First-principles data

- zinc-blende CdTe in F-43m: LAK E_f -0.63 eV atom⁻¹; vs measured: formation enthalpy -24.1 kcal/mol
- tetragonal Mn7O12Si in I4_1/acd: LAK E_f -2.32 eV atom⁻¹; vs measured: formation enthalpy -4261 kJ/mol (braunite, powder, 298.15 K, phase equilibrium with third-law analysis)
- tetragonal zircon BiVO4 in I41/amd: optB88-vdW E_f -2.18 eV atom⁻¹
- trirutile zinc tantalate: revPBE E_f -2.37 eV atom⁻¹
- hexagonal As2In2Sr in P6_3/mmc: MS2 E_f -0.61 eV atom⁻¹
- cubic spinel germanium nitride: PBE E_f 0.10 eV atom⁻¹; vs measured: Ge3N4 (phase not stated): formation enthalpy -67 kJ/mol (298 K)
- chalcopyrite lithium indium telluride: LAK E_f -0.79 eV atom⁻¹
- hexagonal chromium disilicide: optB86b-vdW E_f -0.33 eV atom⁻¹; vs measured: formation enthalpy -23.1 kcal/mol (298 K)
- rock-salt silver fluoride in Fm-3m: revPBE+D3 E_f -0.79 eV atom⁻¹; vs measured: formation enthalpy -204.6 kJ/mol (rock salt (B1), 298.15 K)
- zinc-blende ZnS in F-43m: HSE06 E_f -0.96 eV atom⁻¹; vs measured: formation enthalpy -206.1 kJ/mol
- MnPd in Pm-3m: r²SCANh E_f -0.64 eV atom⁻¹
- monoclinic thallium gallium diselenide in C2/c: optB88-vdW E_f -0.57 eV atom⁻¹
- cooperite (platinum(II) sulfide): PET-MAD (a learned potential that was trained on r²SCAN), at its own relaxed structure and not DFT's E_f -0.54 eV atom⁻¹; vs measured: formation enthalpy -81.6 kJ/mol (cooperite)
- β-silver iodide in P6_3mc: r2SCAN E_f -0.30 eV atom⁻¹; vs measured: formation enthalpy -61.8 kJ/mol (iodargyrite, 298 K)
- CsOH in Cmc21: vdW-DF-cx E_f -1.38 eV atom⁻¹; vs measured: CsOH (Cmcm): formation enthalpy -406.7 kJ/mol, or -1.405 eV/atom (298 K)
- monoclinic europium(III) tungstate in C2/c: r²SCAN+rVV10 E_f -2.69 eV atom⁻¹